Simulation summary

- ZrMo2Ga4 in I4/mmm: DFT (r2SCAN) cell volume per atom 16 Å3/atom
- ordered Ta0.75Nb0.25P in Cm: DFT (PBEsol) cell volume per atom 15 Å3/atom
- Ta2Co in I4/mcm: hybrid DFT (HSE06) cell volume per atom 15 Å3/atom; vs expt.: volume 15.49 Å³/atom (diffraction)
- PbGe3Si4C4Sn4 in C2: DFT (r2SCAN) cell volume per atom 19 Å3/atom
- Zr4N3 in Cmmm: DFT (r2SCAN) cell volume per atom 14 Å3/atom
- Mg4Cu2Zn in R-3m: r²SCAN+D3(BJ)-ATM cell volume per atom 17 Å3/atom
- LaAlPb2 in P-3m1: DFT (LDA) (remark: doubtful: this method may have relaxed the cell to another structure than the given one) cell volume per atom 28 Å3/atom
- ordered CdSiP0.5As1.5 in C2: DFT (LDA) cell volume per atom 23 Å3/atom